formula & symmetry & case & functional & remark & result & experiment \\
\hline
Cd2HgS3 & P3m1 & - & r2SCAN & - & orientationally averaged effective hole mass (harmonic average) 0.189 m_0 & - \\
S2SnSr & Pmm2 & - & PW91 & - & orientationally averaged effective hole mass (harmonic average) 0.089 m_0 & - \\
rhombohedral BaTiO3 & R3m & - & PBEsol & doubtful & orientationally averaged effective hole mass (harmonic average) 1.879 m_0 & - \\
tetragonal bismuth oxybromide & - & - & r2SCAN & - & orientationally averaged effective hole mass (harmonic average) 0.967 m_0 & - \\
K3NbO8 & I-42m & keeping the Rb3NbO8 lattice & PBE & doubtful & orientationally averaged effective hole mass (harmonic average) 5.098 m_0 & - \\
2H-tungsten diselenide & P63/mmc & under uniaxial strain of +2% in the [1-100] direction, other dimensions fixed & GFN1-xTB (tight binding) & - & orientationally averaged effective hole mass (harmonic average) 0.729 m_0; strain energy Es 4.089 meV per atom; axial stress under uniaxial loading (tensile positive) 3.359 GPa & WSe2 (1H monolayer, P63/mmc): hole mass 0.4 m_e (monolayer, doped, scanning SET compressibility) \\
ordered GeS0.25Se0.5Te0.25 & Cm & - & PBE & - & orientationally averaged effective hole mass (harmonic average) 0.420 m_0 & - \\
ordered Ga0.75Al0.25N & P3m1 & +1% biaxial strain parallel to (10-10) & r2SCAN+rVV10 & - & orientationally averaged effective hole mass (harmonic average) 0.536 m_0; strain energy Es 2.843 meV per atom; average in-plane normal stress (+ tensile, − compressive) 4.068 GPa & - \\
ordered Hf0.25Zr0.5Ti0.25O2 & I-4 & - & PBE & - & orientationally averaged effective hole mass (harmonic average) 1.620 m_0 & - \\
FS3ScSr2 & I4mm & under 1.5 GPa & PBE & doubtful & orientationally averaged effective hole mass (harmonic average) 0.558 m_0 & - \\
ordered Mg0.5Zn0.5SnO3 & Pm & - & PBEsol & doubtful & orientationally averaged effective hole mass (harmonic average) 0.673 m_0 & - \\
NiO2 (nickel dioxide) & R-3m & +2.4% biaxial strain parallel to (0001) & PBE+D3(BJ) & doubtful & orientationally averaged effective hole mass (harmonic average) 3.876 m_0 & - \\
InO4ScZn & R3m & -0.8% biaxial strain parallel to (11-20) & PBE & - & orientationally averaged effective hole mass (harmonic average) 1.946 m_0 & - \\
NaLiTe & Pnma & - & LAK & - & orientationally averaged effective hole mass (harmonic average) 0.555 m_0 & - \\
ordered Hf0.4Zr0.6O2 & I4/mmm & +1.5% biaxial strain parallel to (001) & PBE & - & orientationally averaged effective hole mass (harmonic average) 0.711 m_0; strain energy Es 8.576 meV per atom; average in-plane normal stress (+ tensile, − compressive) 8.507 GPa & - \\
MgCd2SnS4 & P3m1 & - & PBEsol & doubtful & orientationally averaged effective hole mass (harmonic average) 2.510 m_0 & - \\